Simulation summary

Within DFT-HSE06, Cs3TlF6 (P21/c) is found to have a theoretical least direct gap of 5.99 eV.
KCdAs3O6 (P3) was studied in DFT-r2SCAN, where its theoretical least direct gap equals 2.73 eV.
Within DFT-HSE06, Ba2ThMn2As4 (barium thorium manganese arsenide) (R-3m) is found to have a theoretical least direct gap of 1.37 eV.
cubic double perovskite Ba2ScTaO6 was studied in DFT-HSE06, where its theoretical least direct gap equals 4.68 eV and its theoretical band gap with spin-orbit coupling equals 4.61 eV. Experimentally, it has a band gap of 4.66 eV (powder, diffuse reflectance).
Within DFT-HSE06, CsBrClF (P4mm) is found to have a theoretical least direct gap of 3.71 eV.
Rb2Be2O3 (Immm) was studied in r2SCAN+rVV10, where its theoretical least direct gap equals 3.40 eV.
ThCO4 (I4_1/amd) was studied in DFT-HSE06, where its theoretical least direct gap equals 5.84 eV.
Within r2SCAN+rVV10, CsSnI2Cl (Pmc2_1) is found to have a theoretical least direct gap of 0.91 eV.
Ti2O3(OH)2·2H2O (C2/m) was studied in DFT-HSE06, where its theoretical least direct gap equals 4.65 eV.
KLiCd3O4 (potassium lithium cadmium oxide) (Cm) was studied in DFT-HSE06, where its theoretical least direct gap equals 2.05 eV, its density equals 5.44 g/cm³ and its energy above competing phases equals -15 meV/atom.
Within DFT-HSE06, K2P2S6 (Immm) is found to have a theoretical least direct gap of 2.73 eV.
RhNbO4 (I41md) was studied in DFT-HSE06, where its theoretical least direct gap equals 2.52 eV.